First-principles data

formula	symmetry	system	experimental value	method	remark	result
ZrAl2BaO6	P4/mmm, no. 123	-	-	LDA (VWN)	-	calculated minimum direct band gap 2.087 eV
GeSi3	P3m1, no. 156	+1.2% (0001) biaxial strain	-	GGA-PBE	doubtful: the gap is so narrow that the bands may be inverted	electron band mass 0.31 mₑ
TaRu	P4/mmm	-	volume 15.96 Å³/atom (diffraction)	GGA-PBEsol	-	V/N 15.5 Å^3/atom
Zn2CdS2Se	P3m1, no. 156	-	-	PET-OMat-S+D3(BJ) (machine-learned potential)	-	formation energy per atom -0.73 eV/atom